Computed values

When In_Mg in cubic GeMg2 (on 1 of 16 sublattice sites) is calculated with DFT (PBE), the unit cell dimension a is 6.446 Å, the average distance from the impurity site to the 4 nearest atoms is 2.836 Å and the relative variation of the volume per atom is 1.224 %.

We ran DFT (PBE) on Mn_Cd (site 5 of 6) in Cd3S2Se (P3m1) (on 1 of 18 sublattice sites) and found that its unit cell dimension a is 4.235 Å, its c is 20.73 Å, its average distance from the impurity site to the 4 nearest atoms is 2.523 Å and its relative variation of the volume per atom is -0.926 %.

We ran PBE+D3(BJ) on TiWSe4 (P-6m2) and found that its unit cell dimension a is 3.353 Å, its c is 12.57 Å, its density is 7.426 g/cm³, its mean NN distance is 2.543 Å and its average distance d_avg from W to the 6 nearest atoms is 2.549 Å.

We ran r2SCAN+rVV10 on O_C (site 2 of 2) in C (R-3m) (on 1 of 64 sublattice sites) and found that its unit cell dimension a is 2.455 Å, its c is 20.42 Å, its average distance from the impurity site to the 3 nearest atoms is 1.483 Å and its relative variation of the volume per atom is -0.537 %.

We ran r2SCAN meta-GGA on K2SbNbO6 (Pmm2) and found that its unit cell dimension a is 3.978 Å, its b-axis lattice constant is 7.931 Å and its c is 4.009 Å.

When MoReS4 (Pm) is calculated with PBE+D3(BJ), the unit cell dimension a is 5.460 Å, the b-axis lattice constant is 3.115 Å, the c is 6.274 Å, the density is 6.673 g/cm³, the mean NN distance is 2.386 Å and the cell angle beta (conventional cell) is 106.8 °.

When Fe3Pt (Pm-3m) is measured, a = 3.727 Å. When L12 Fe3Pt (Pm-3m) is calculated with DFT (PBE), the unit cell dimension a is 3.737 Å, the density is 11.54 g/cm³, the mean NN distance is 2.642 Å and the shortest interatomic distance is 2.642 Å.

We ran DFT (PBE) on Ta substituting for Zr (site 1 of 2) in HfZr2TiN4 (R3m) (12.5% Ta) and found that its unit cell dimension a is 3.179 Å, its c is 31.05 Å, its average distance from the impurity site to the 6 nearest atoms is 2.222 Å and its relative variation of the volume per atom is -0.831 %.

We ran DFT (PBE) on N_O (site 1 of 5) in triclinic B2Mg2O5 (N doping level: 5%) and found that its unit cell dimension a is 3.174 Å, its b-axis lattice constant is 6.232 Å, its c is 9.281 Å, its avg. dopant–NN distance is 1.411 Å and its relative variation of the volume per atom is 0.797 %.

When N_O (site 4 of 4) in HfO8Si2Sn (Cmm2) (on 1 of 16 sublattice sites) is calculated with DFT (PBE), the unit cell dimension a is 6.382 Å, the b-axis lattice constant is 6.430 Å, the c is 6.016 Å, the average distance from the impurity site to the 3 nearest atoms is 1.975 Å and the relative variation of the volume per atom is 0.357 %.

When Bi_Sb (site 3 of 4) in Ge2Sb4SeTe7 (P1) (on 1 of 8 sublattice sites) is calculated with r2SCAN+rVV10, the unit cell dimension a is 4.223 Å, the b-axis lattice constant is 7.303 Å, the c is 14.16 Å, the average distance from the impurity site to the 6 nearest atoms is 3.099 Å and the relative variation of the volume per atom is 0.633 %.

We ran DFT (PBE) on P_O (next to 2 Al and 2 Sc) in AlO3Sc (R32) (on 1 of 24 sublattice sites) and found that its unit cell dimension a is 5.145 Å, its c is 14.12 Å, its average distance from the impurity site to the 4 nearest atoms is 2.346 Å and its relative variation of the volume per atom is 5.199 %.

When CdTe2Zn (P-4m2) ((001) biaxial strain, ε∥ = -2%) is calculated with DFT (PBE), the unit cell dimension a is 4.419 Å and the c is 6.592 Å.

We ran DFT (PBE) on BCT-OZn and found that its unit cell dimension a is 5.623 Å and its c is 3.287 Å.

When Al_Si (3-fold site) in CGeSi2 (R3m) (on 1 of 14 sublattice sites) is calculated with DFT (PBEsol), the unit cell dimension a is 3.407 Å, the c is 17.93 Å, the average distance from the impurity site to the 3 nearest atoms is 2.146 Å and the relative variation of the volume per atom is 2.461 %.

When N_O in CHfOZr (R3m) (on 1 of 7 sublattice sites) is calculated with DFT (PBEsol), the unit cell dimension a is 3.240 Å, the c is 16.04 Å, the average distance from the impurity site to the 6 nearest atoms is 2.305 Å and the relative variation of the volume per atom is -0.135 %.